Simulation summary

compound, symmetry, case, theory, remark, result, measured
YScNb2Ge2, "P4mm, tetragonal", -, r²SCAN, -, lattice parameter a 3.978 Å; lattice parameter c 7.644 Å, -
ordered Hg0.25Zn0.75Se0.75Te0.25, "Pm, monoclinic", -, HSE06, -, calculated widest gap in the density of states around EF 1.103 eV; calculated highest occupied to lowest unoccupied eigenvalue gap 1.103 eV, -
TaVGe, "Pnma, orthorhombic", -, r2SCAN+SOC, -, electronic DOS in a window of about ±0.4 eV centered on the Fermi energy 0.414 states/eV per atom, -
MnFe2PdNi2, "P4mm, tetragonal", -, r²SCAN, -, electronic DOS in a window of about ±0.2 eV centered on the Fermi energy 0.589 states/eV per atom; spin polarisation near the Fermi level -55.44 %; maximum local spin moment 3.746 μB, -
indium orthoniobate, "P2/c, monoclinic", "Cd incorporated on the Nb sublattice, 1 out of 4", PET-OMat-S (machine-learned potential), -, substitution energy 10.8 eV, -
TiVAl2, "I4/mmm, tetragonal", "(100) surface, 5.8 Å thick layer", r2SCAN+D3(BJ)-ATM, "doubtful: the cells may be in different spin or electronic states, so their differences needn't come from the stated change", surface formation energy 2.0 J/m², -
Ta2NbWCo8, "P3m1, trigonal", "neutral Co monovacancy (site 4 of 4), periodic cell with 36 atoms", r²SCAN, -, average outward displacement of the defect's nearest neighbors -0.094 Å; largest displacement of a host atom 0.141 Å, -
Hf2ZrAuN, "P4/mmm, tetragonal", -, r²SCAN, -, shear sound speed (polycrystalline) 2.635 km/s; Debye temperature (elastic) 339.6 K, -
Pt4NiPd3Ge4, I-42m, -, PET-OMat-S (machine-learned potential), -, formation energy per atom -0.4 eV/atom, -
MnBr2, P63mc, "neutral Br vacancy (site 2 of 2), 24-atom cell", r2SCAN50, -, calculated widest gap in the density of states around EF 3.561 eV; calculated highest occupied to lowest unoccupied eigenvalue gap 3.173 eV; total magnetic moment per cell 39 μB; maximum local spin moment 4.656 μB, "MnBr2 (P-3m1): band gap 5.1 eV (film, 2 layers, 1.7 K, scanning tunnelling spectroscopy)"
TiMo3, Fm-3m, "(110) surface, 11.0 Å film", HSE06, doubtful, electronic DOS in a window of about ±0.2 eV centered on the Fermi energy 0.688 states/eV per atom, -
Zn3S2Te, R3m, "Mg substituting for Zn (next to 3 S and 1 Te), 1 in 12", GGA-PBEsol, -, substitution energy -1.2 eV, -
C14 Laves phase Na2Ba, "P63/mmc, hexagonal", "neutral N interstitial defect, periodic cell with 36 atoms", r²SCAN, -, largest displacement of a host atom 0.625 Å, -
ordered Sr0.75Ca0.25ZrO3, "P-42m, tetragonal", -, MACE-MPA-0+D3(BJ) (machine-learned potential), -, atomic volume 14 A^3/atom, -
CrCoNiPt, "Pmmm, orthorhombic", -, r²SCAN, -, electronic DOS in a window of about ±0.4 eV centered on the Fermi energy 1.080 states/eV per atom; spin polarisation near the Fermi level 33.50 %; maximum local spin moment 2.599 μB, -
LiCrSe2, "R-3m, rhombohedral", "(11-20) surface, 11.0 Å thick layer", GGA-PBEsol, -, maximum local spin moment 2.960 μB, -
Ca3Mg2Al7, "C2/m, monoclinic", "Hg incorporated on the Al sublattice (6-fold site), 1 out of 21", GGA-PBEsol, -, lattice parameter a 9.834 Å; unit cell dimension b 5.677 Å; lattice parameter c 9.681 Å; average of the 6 shortest interatomic distances from the doping site 2.796 Å; change in average atomic volume 0.517 %, -
CoSb2-type iridium dinitride, -, "Sb incorporated on the Ir sublattice, 1 out of 16", r2SCAN+D3(BJ)-ATM, -, substitution energy 1.8 eV, -
strontium hexafluorogermanate, "Fm-3m, cubic", "(110) surface, 11.9 Å thick layer", HSE06, -, calculated bandgap energy 7.1 eV, -
Fe2Co5NiPd4, Cm, -, GGA-PBEsol, -, total magnetic moment per atom 1.4 μ_B/atom, -
WMoCrC3, "P3m1, trigonal", "(11-20) surface, 4.3 Å thick layer", r2SCAN+rVV10, -, surface formation energy 4.0 J/m², -
TiMo, "Pmmn, orthorhombic", "(010) surface, 14.1 Å thick layer", HSE06, -, electronic DOS in a window of about ±0.2 eV centered on the Fermi energy 0.795 states/eV per atom, -
CuCd2GaTe4, "I-42m, tetragonal", -, HSE06, -, atomic volume 31 A^3/atom, -
ordered HfZr0.5Ti0.5N, "Amm2, orthorhombic", "(010) surface, 15.0 Å thick layer", r2SCAN+SOC, doubtful: it includes the strain energy of another functional's geometry, surface formation energy 2.4 J/m², -